Calculated properties

Q: What does HISS give for orthorhombic Cu₂ZnGeTe₂S₂ (Fmm2) (remark: doubtful)?
A: The calculated energy band gap is 0.81 eV.

Task: estimate the MACE-MPA-0 (machine-learned potential) result for tetragonal Cd₂GeO₄ (I4̄2m).
Answer: shear modulus (VRH average) 18.37 GPa, VRH-averaged elastic modulus E 50.10 GPa, C11 102.0 GPa, C12 61.32 GPa, C13 56.04 GPa and C33 55.03 GPa

Task: estimate the LDA result for tetragonal MgIrGa (I4mm).
Answer: mean atomic volume 14.6 A^3/atom

Q: What does PBEsol give for RhPt2Cu (Pmmm) (remark: without LO-TO splitting)?
A: The ω_max(Γ) is 223 1/cm.

Q: What does r2SCAN give for Ca2SnTe3 (P-3m1)?
A: The calculated energy band gap is 1.61 eV.

Task: estimate the HSE06 result for orthorhombic Nb₃Ru₆MnFe₂ (Immm).
Answer: calculated energy band gap 0.00 eV

Q: What does r2SCAN give for orthorhombic BaSi₆N₈O (Imm2) ((001) biaxial strain, ε∥ = -3.6%, ε⊥ = 0)?
A: The energy difference ΔE with respect to the unstrained lattice is 48.61 meV/atom and the average in-plane normal stress (+ tensile, − compressive) is -19.13 GPa.

Q: What does r2SCAN+D3(BJ)-ATM+SOC give for tetragonal Mg₄PdCu (I422)?
A: The formation enthalpy is -0.30 eV per atom.

Task: estimate the MACE-MPA-0 (machine-learned potential) result for monoclinic Zn₂Si₂PSb₃ (C2).
Answer: formation enthalpy -0.04 eV per atom

Q: What does PBEsol give for tetragonal CsRbHg₂Bi₂ (P4mm)?
A: The B0 is 15 GPa.

Task: estimate the WC result for cubic Mo₃Pt (Pm3̄n) (lattice fixed to that of Nb₃Pt).
Answer: calculated energy band gap 0.00 eV
When unstrained Mo3Pt (A15, Pm-3n) is measured, the band gap is 0 eV (a metal, no gap).

Task: estimate the HSE06 result for chalcopyrite CuBS₂.
Answer: calculated energy band gap 2.79 eV
In experiments on it, the band gap is 3.61 eV (powder, UV-Vis diffuse reflectance).

Q: What does PBEsol+D3(BJ) give for Sr2IrH5 (I4mm) (+1.2% uniaxial strain along [001])?
A: The mean atomic volume is 13.0 A^3/atom.

Task: estimate the LDA result for rhombohedral NaNS₃ (R3̄c) (remark: doubtful: it includes the strain energy of another functional's geometry).
Answer: formation enthalpy -0.10 eV per atom

Task: estimate the rMGGAC result for tetragonal K₂Mg₂AsP (P4mm) (m/n superlattice, m = 1, n = 1).
Answer: electron effective mass 0.28 m₀

Task: estimate the LDA result for KBiF4 (I41/amd) (remark: doubtful: it includes the strain energy of another functional's geometry).
Answer: formation enthalpy -2.77 eV per atom

Task: estimate the MACE-MPA-0 (machine-learned potential) result for rhombohedral Cs₂PbSe₂O₈ (R3̄m).
Answer: mean atomic volume 19.5 A^3/atom

Task: estimate the HSE06 result for RuGa2 (Fddd) (at 3 GPa).
Answer: calculated lowest direct bandgap 1.547 eV

Q: What does vdW-DF2 give for trigonal W₃Se₄Te₂ (P3̄m1)?
A: The density of states N(E) averaged over approximately EF ± 0.2 eV is 0.524 states/eV per atom.

Task: estimate the CHGNet 0.3.0 (machine-learned potential) result for cubic MgInGa₄S₈ (F4̄3m) (uniaxially strained by -3% along [111], zero transverse strain).
Answer: energy difference ΔE with respect to the unstrained lattice 5.356 meV/atom and uniaxial stress (tension positive) -2.668 GPa

Task: estimate the PET-OMAD-S (machine-learned potential) result for CaAuO2 (C2/m).
Answer: mean atomic volume 13.8 A^3/atom

Task: estimate the r2SCAN result for Ba2Zn4AlGaPb2 (Amm2).
Answer: formation enthalpy -0.35 eV per atom

Task: estimate the r2SCAN+SOC result for Nb2Pb (I4/mmm).
Answer: density of states N(E) averaged over approximately EF ± 0.2 eV 0.411 states/eV per atom and mean Fermi speed 4.389 10⁵ m/s

Task: estimate the LDA result for orthorhombic Mn₂AlSi (Immm).
Answer: calculated energy band gap 0.00 eV